{"compound": "WCrO6", "system": "sheet", "method": "HSE06 hybrid DFT", "computed energy gap [eV]": 2.09}
{"compound": "PbBr₂", "space_group": "R3̄m", "method": "GW (G0W0 from PBEsol)", "computed energy gap [eV]": 3.64, "expt.": "PbBr2 (Pnma): band gap = 4.23 eV (from exciton spectrum)"}
{"compound": "alpha-quartz SiO₂", "space_group": "P3₁21", "method": "rev-vdW-DF2", "computed energy gap [eV]": 6.79, "expt.": "band gap = 8.9 eV (α-quartz)"}
{"compound": "Pt₂In₃Ga", "space_group": "P4̄m2", "method": "DFT (PBEsol)", "computed energy gap [eV]": 0.00}
{"compound": "1T-TiSe₂", "space_group": "P3̄m1", "system": "3 GPa", "method": "HSE06 hybrid DFT", "computed energy gap [eV]": 0.00, "expt.": "TiSe2 (P-3m1) at ambient pressure: band gap = 0.07 eV"}
{"compound": "Pb₅Ge₃O₈", "space_group": "Cm", "system": "(010)-plane biaxial strain: -3%", "method": "HSE06@PBE", "computed energy gap [eV]": 1.68}
{"compound": "MnPdNi₆", "space_group": "P4/mmm", "method": "DFT (PBE)", "computed energy gap [eV]": 0.00}
{"compound": "Zn₂Ga₂S₅", "space_group": "P3̄m1", "method": "PBE+D3(BJ)", "computed energy gap [eV]": 0.00}
{"compound": "Mo₂WN₃", "space_group": "Cmc2₁", "system": "using the Mo₂CrN₃ cell parameters", "method": "DFT (PBE)", "computed energy gap [eV]": 0.00}
{"compound": "Sc₂Ti₂O₇", "space_group": "C2/m", "method": "HSEsol", "computed energy gap [eV]": 5.30}
{"compound": "paraelectric CsH₂PO₄", "system": "+3.38% shear deformation between [001] and [010]", "method": "HSE06@PBE", "computed energy gap [eV]": 7.18}
{"compound": "MgTiO₃", "space_group": "C2/m", "system": "(001)-plane biaxial strain: +1.5%", "method": "HSE06 hybrid DFT", "computed energy gap [eV]": 4.51, "expt.": "unstrained MgTiO3 (R-3): band gap = 3.7 eV (298 K)"}